When monoclinic Sc<sub>3</sub>V<sub>11</sub>C<sub>12</sub> (space group #8) is calculated with r2SCAN, the volume is 11.1 Å³ per atom.

When hexagonal PtCu (space group #187) is calculated with PBEsol, the volume is 13.4 Å³ per atom.

When trigonal CaAl<sub>12</sub>Si<sub>4</sub>O<sub>27</sub> (space group #147) is calculated with r2SCAN+rVV10, the volume is 8.8 Å³ per atom.

Experiment gives KSbO3 (R-3) a volume of 15.11 Å³/atom (diffraction). When ilmenite potassium metaantimonate is calculated with rev-vdW-DF2, the volume is 15.6 Å³ per atom.

We ran r2SCAN+rVV10 on orthorhombic Ba<sub>2</sub>LaO<sub>3</sub> (space group #71) and found that its volume is 19.3 Å³ per atom.

We ran r2SCAN on Mn2NiSi (space group F-43m) and found that its volume is 12.0 Å³ per atom.

We ran r2SCAN+rVV10 on orthorhombic Ce<sub>4</sub>Ni<sub>3</sub>N<sub>7</sub> (space group #71) and found that its volume is 12.4 Å³ per atom.

We ran HSE06 on orthorhombic Zn<sub>2</sub>I<sub>3</sub>Br (space group #36) and found that its volume is 40.5 Å³ per atom.

We ran HSE06+D3 on triclinic AgC<sub>12</sub>As<sub>4</sub>N<sub>12</sub>F<sub>31</sub> (space group #1) and found that its volume is 14.7 Å³ per atom.

When triclinic Na<sub>2</sub>InGaGe<sub>4</sub>N<sub>8</sub> (space group #1) is calculated with r2SCAN+rVV10, the volume is 12.3 Å³ per atom.

We ran r2SCAN on orthorhombic CaEu<sub>4</sub>C<sub>3</sub>P<sub>2</sub> (space group #62) and found that its volume is 20.5 Å³ per atom.

When trigonal CsThHf<sub>4</sub>Zr<sub>4</sub>N<sub>10</sub> (space group #164) is calculated with r2SCAN, the volume is 13.4 Å³ per atom.

When tetragonal Ni<sub>2</sub>W<sub>4</sub>O<sub>11</sub>Te<sub>2</sub> (space group #139) is calculated with r2SCAN, the volume is 15.7 Å³ per atom.

When orthorhombic Tl<sub>2</sub>HfO<sub>3</sub> (space group #63) is calculated with r2SCAN, the volume is 22.0 Å³ per atom.

When tetragonal MgCdS<sub>2</sub> (space group #122) is calculated with r2SCAN+rVV10, the volume is 23.7 Å³ per atom.

We ran r2SCAN on hexagonal Pr<sub>2</sub>Pt<sub>6</sub>Ga (space group #194) and found that its volume is 19.9 Å³ per atom.

We ran r2SCAN on tetragonal Ge<sub>2</sub>Si (space group #138) and found that its volume is 22.6 Å³ per atom.

When trigonal MnRuRh<sub>2</sub>GaSi (space group #156) is calculated with r2SCAN, the volume is 13.2 Å³ per atom.

We ran r2SCAN+U on trigonal Sr<sub>3</sub>Ca<sub>3</sub>Mn<sub>5</sub>TiO<sub>18</sub> (space group #143) and found that its volume is 10.8 Å³ per atom.

When monoclinic InGa<sub>2</sub>AlO<sub>6</sub> (space group #11) is calculated with r2SCAN, the volume is 11.1 Å³ per atom.

We ran r2SCAN+U on triclinic GdFe<sub>15</sub>InSi<sub>15</sub>O<sub>48</sub> (space group #1) and found that its volume is 11.2 Å³ per atom.

When monoclinic Ti<sub>2</sub>TaO<sub>6</sub> (space group #12) is calculated with r2SCAN+U, the volume is 10.7 Å³ per atom.

When hexagonal Fe<sub>6</sub>GaSb<sub>3</sub> (space group #176) is calculated with r2SCAN, the volume is 17.1 Å³ per atom.

We ran r2SCAN on tetragonal ZrCoNiGaAl<sub>4</sub> (space group #107) and found that its volume is 14.4 Å³ per atom.

When kappa-phase Hf<sub>9</sub>Mo<sub>4</sub>Ni is calculated with r2SCAN, the volume is 19.5 Å³ per atom.

In the lab, CuMoO4 (P-1) shows a volume of 11.13 Å³/atom (diffraction). When copper molybdate-III is calculated with r2SCAN+U, the volume is 11.1 Å³ per atom.

When rhombohedral K<sub>3</sub>TeI (space group #161) is calculated with r2SCAN+rVV10, the volume is 50.2 Å³ per atom.

When orthorhombic LiSn<sub>2</sub>Te<sub>3</sub> (space group #71) is calculated with r2SCAN+rVV10, the volume is 28.8 Å³ per atom.

When VBr3 (space group R-3) is calculated with r2SCAN+rVV10, the volume is 27.3 Å³ per atom.

When orthorhombic Y<sub>2</sub>MoN<sub>4</sub> (space group #62) is calculated with HSE06, the volume is 15.2 Å³ per atom.

When orthorhombic KH<sub>4</sub>B<sub>5</sub>C<sub>2</sub>O<sub>8</sub> (space group #28) is calculated with r2SCAN, the volume is 11.9 Å³ per atom.

We ran r2SCAN on cubic ScMnCo<sub>2</sub> (space group #225) and found that its volume is 13.2 Å³ per atom.